{"formula": "As₂GaIn", "sg": "P3m1, no. 156", "xc": "GFN1-xTB (tight binding)", "average volume per atom [A^3/atom]": 25.2}
{"formula": "GeMoSi", "sg": "I4mm, no. 107", "xc": "MACE-MPA-0 (machine-learned potential)", "average volume per atom [A^3/atom]": 14.5}
{"formula": "S₇Se₃Sn₅", "sg": "P3m1, no. 156", "case": "P3m1 site ordering, fraction of unlike pairs = 30%", "xc": "PBE+D3(BJ)", "average volume per atom [A^3/atom]": 23.3}
{"formula": "BaCaZr2O6", "sg": "P4/mmm", "case": "at 5 GPa", "xc": "PBE", "average volume per atom [A^3/atom]": 14.1}
{"formula": "AgO", "sg": "R3m, no. 160", "xc": "PBEsol", "average volume per atom [A^3/atom]": 15.1, "observed": "AgO (C2/c): volume 13.33 Å³/atom (diffraction)"}
{"formula": "Cu3Au-type InLa₃", "case": "(110) biaxial strain, ε = -2%", "xc": "r²SCAN", "average volume per atom [A^3/atom]": 31.9, "observed": "unstrained InLa3 (Pm-3m): volume 32.88 Å³/atom (diffraction)"}
{"formula": "Ba₃FO₄V", "sg": "I4/mcm, no. 140", "xc": "PBE+U", "average volume per atom [A^3/atom]": 17.8}
{"formula": "tetragonal perovskite O₃PbTi", "case": "(001) biaxial strain, ε = -0.5%", "xc": "PET-MAD-S 1.6 (machine-learned potential)", "remark": "doubtful: it relaxed to a cell whose proportions differ from the given one's by over 8%", "average volume per atom [A^3/atom]": 13.2, "observed": "unstrained O3PbTi (P4mm): volume 12.63 Å³/atom (diffraction)"}
{"formula": "In6NSb5", "sg": "P-4m2", "xc": "PBE", "average volume per atom [A^3/atom]": 32.2}
{"formula": "MgO₂Zn", "sg": "P4/mmm, no. 123", "xc": "PBEsol", "average volume per atom [A^3/atom]": 9.6}
{"formula": "AlO₄Ta", "sg": "I4₁md, no. 109", "xc": "r²SCAN", "average volume per atom [A^3/atom]": 10.3, "observed": "AlO4Ta (C2/m): volume 11.73 Å³/atom (diffraction)"}
{"formula": "Ag₂MgO₄Si", "sg": "P3̄m1, no. 164", "xc": "PBE", "average volume per atom [A^3/atom]": 14.0}
{"formula": "Ge₅Ta₃", "sg": "P4/mmm, no. 123", "xc": "PET-OMAD-S (machine-learned potential)", "average volume per atom [A^3/atom]": 16.5}
{"formula": "SiSn₇", "sg": "P3m1, no. 156", "case": "(0001) biaxial strain, ε = -1.5%", "xc": "SCAN", "average volume per atom [A^3/atom]": 32.4}
{"formula": "CoCu2Al3", "sg": "P4/mmm", "xc": "PET-OMat-S (machine-learned potential)", "average volume per atom [A^3/atom]": 12.7}
{"formula": "AgAlBr₆Cs₂", "sg": "Fm3̄m, no. 225", "xc": "PET-OMat-S (machine-learned potential)", "average volume per atom [A^3/atom]": 32.7}